Simulation summary

Formula  Symmetry  Case  Functional  Remark  Result  observed
ScSbSeTe2  -  atomically thin sheet  PBE  -  mean nearest-neighbour (NN) spacing 2.844 Å; height difference Δz between the highest and lowest atoms 7.343 Å; cell parameter a 4.105 Å; cell parameter along the b axis 7.202 Å; Sc-site bond length averaged over the 6 nearest neighbours 2.892 Å  -
ordered W0.5Mo0.5Se2  -  atomically thin sheet, biaxial strain ε∥ = +2%  PBE0@PBE  -  calculated Eg^dir 2.422 eV  -
brownmillerite-type In2Sr2O5  -  uniaxial [001] strain of -1%  SevenNet-l3i5 (machine-learned potential)  -  ΔE vs. the undeformed cell 0.610 meV per atom; σ_uniaxial (tensile > 0) -1.204 GPa  -
ordered GeS0.25Se0.25Te0.5  Pm  -2.4% (001) biaxial strain, out-of-plane dimension fixed  HSE06  -  calculated bandgap 0.4 eV  -
ReVS4  -  atomically thin sheet, biaxial strain ε∥ = +2%  MACE-MPA-0 (machine-learned potential)  -  ΔE vs. the undeformed cell 3.146 meV per atom; mean normal membrane stress (tension positive) 1.857 N/m  -
ordered MoSe0.5S1.5  -  atomically thin sheet, biaxial strain ε∥ = -1.6%  CHGNet 0.3.0 (machine-learned potential)  -  lowest zone-center optical phonon frequency (negative if imaginary) 114.0 cm^-1  -
Ge7Si  Pmn21  -  r2SCAN  -  cell parameter a 3.976 Å; cell parameter along the b axis 13.12 Å; c 6.872 Å; volumetric mass density 4.970 g/cm³; mean nearest-neighbour (NN) spacing 2.427 Å  -
WMoTi2CN  Imm2  +1.5% (001) biaxial strain  SevenNet-l3i5 (machine-learned potential)  -  ΔE vs. the undeformed cell 6.983 meV per atom; avg. in-plane stress (+ = tension) 5.728 GPa  -
ordered SrHf0.5Ti0.5O3  P4/mmm  5 GPa  RPBE  doubtful  CBM effective mass 0.65 mₑ  -
HgZnSSe  P3m1  -1% biaxial strain in the (11-20) plane  PBEsol  -  strain component in the direction normal to (11-20) 1.158 %  -
ScTaO4  Cmmm  -  PBEsol  without LO-TO splitting  ω_max(Γ) 813 cm^-1  -
Li2Mg4CoAu  R-3m  +2.4% uniaxial strain along [0001]  PBE  -  electronic DOS in a window of about ±0.2 eV centered on the Fermi energy 0.531 states/eV per atom  -
ordered Mg0.5Zn0.5SnO3  Cm  -  PBE  -  Mg-site bond length averaged over the 4 nearest neighbours 1.981 Å  -
SnZnO2  P21/m  -  PBEsol+D3  doubtful: it includes the strain energy of another functional's geometry  E_f -1.3 eV per atom  -
CuAu-type In0.5Ga0.5As  -  uniaxial [110] strain of +3%  PET-MAD-S 1.6 (machine-learned potential)  -  lowest zone-center optical phonon frequency (negative if imaginary) 67.64 cm^-1  -
TaK2Cl6  Fm-3m  -  PBEsol  -  cell parameter a 9.781 Å; volumetric mass density 3.349 g/cm³; mean nearest-neighbour (NN) spacing 2.627 Å; shortest Ta nearest-neighbour distance 2.390 Å; longest Ta bond length in the first coordination shell 2.390 Å  a = 9.993 Å (293 K, diffraction); TaK2Cl6 (phase not stated): density 3.017 g/cm³
CdCl2-type CdBr2  R-3m  -  LDA  -  V/N 26 Å3/atom  -
Cu3NiPt2  P-3m1  -  EAM (force field)  -  VRH shear modulus G 44.67 GPa; isotropic Young's modulus in the Voigt–Reuss–Hill (VRH) scheme 122.3 GPa; elastic constant C11 234.6 GPa; elastic constant C12 129.5 GPa; elastic constant C13 107.1 GPa; elastic constant C33 249.9 GPa  -
ordered Ga0.75Al0.25As  P3m1  ε = +3.6% along [0001], all other strain components zero  PBEsol  -  ΔE vs. the undeformed cell 13.13 meV per atom; σ_uniaxial (tensile > 0) 4.952 GPa  -
B1 InN  -  -  optB88-vdW  without LO-TO splitting  ω_max(Γ) 238 cm^-1  InN (F-43m): highest zone-centre phonon 457 cm⁻¹ (film, Raman scattering)
Ru5Nb3HfTi  Pm  -  r2SCAN  -  electronic DOS in a window of about ±0.2 eV centered on the Fermi energy 0.626 states/eV per atom  -
V2GaN  P63/mmc  +2% uniaxial strain along [0001]  PBEsol  -  V/N 12 Å3/atom  -
L12 PdNi3  Pm-3m  -  WC  -  electronic DOS in a window of about ±0.2 eV centered on the Fermi energy 1.613 states/eV per atom; Fermi velocity averaged over the Fermi surface 2.633 10⁵ m/s; spin polarization near the Fermi level -75.94 %; largest local spin magnetic moment μ_spin 0.733 μB  -
ReSnSe2Te2  Pm  3 GPa  r²SCAN+rVV10  -  calculated bandgap 0.0 eV  -